Computed values

formula	symmetry	case	method	remark	result	measured
MoZr2N	Immm	-	PBEsol	-	heat of formation -0.76 eV per atom	-
Pb3Hg2Te5	R-3m	-	PET-OMat-S (machine-learned potential)	-	heat of formation -0.23 eV per atom	-
Ti5NbCu6	Immm	-	vdW-DF3-opt2	doubtful: it includes the strain energy of another functional's geometry	heat of formation -0.07 eV per atom	-
IrAg7	Fm-3m	at 9 GPa	r²SCAN	-	unit-cell parameter a 7.966 angstrom; mass density 12.45 g/cm3; ⟨dNN⟩ 2.816 angstrom; shortest Ir–X distance (X in the first shell) 2.816 angstrom; maximum distance from Ir to its first-shell neighbors 2.816 angstrom; relative volume change -5.830 %	-
Ga3AlSe2S2	P3m1	+1.2% uniaxial strain parallel to [1-100]	rev-vdW-DF2	-	atomic volume 23.5 Å³/atom	-
In5GaP6	C2/m	-	PBEsol	-	atomic volume 19.9 Å³/atom	-
BaAg4Se3	Cmcm	-	r²SCAN	-	atomic volume 24.2 Å³/atom	-
L12 AuCu3	Pm-3m	-	HSE06	doubtful: it includes the strain energy of another functional's geometry	heat of formation -0.06 eV per atom	formation enthalpy = -28.45 kJ/mol (quoted from Orr)
PdPtLiZn	I4/mmm	-	PET-OMAD-S (machine-learned potential)	-	Hill shear modulus 53.51 GPa; Young's modulus (Voigt–Reuss–Hill average) 141.2 GPa; elastic stiffness constant C11 221.1 GPa; elastic stiffness constant C12 53.18 GPa; elastic stiffness constant C13 108.2 GPa; elastic stiffness constant C33 190.9 GPa	-
Zr3Pd4In2	P-3m1	at p = 6 GPa	HSE06	-	atomic volume 17.6 Å³/atom	-
AuSnCo6In4	P3m1	-	vdW-DF2	-	density of states within about 0.4 eV of the Fermi energy 1.048 states/eV per atom; spin polarization near EF -52.21 %; largest on-site spin moment 1.634 μB	-
Ca3Cu4In2	C2/m	-	vdW-DF	-	density of states within about 0.2 eV of the Fermi energy 0.593 states/eV per atom	-
Ni2SiO4	Fd-3m	at 20 GPa	revM06	-	net magnetic moment μ 0.57 μB/atom	-
Li3CrO8	I-42m	-	HSE06	-	theoretical bandgap energy 3.24 eV	-
Rb2KAg3Sb2	R-3m	+2% biaxial strain in the (10-10) plane	r²SCAN	-	me* 0.35 mₑ	-
Ti2Ni4ZnAl	P-3m1	uniaxial ε_[1-100] = -3.6%, ε⊥ = 0	HISS	-	density of states within about 0.2 eV of the Fermi energy 0.547 states/eV per atom; strain energy per atom 13.91 meV per atom; uniaxial stress σ (positive in tension) -10.32 GPa	-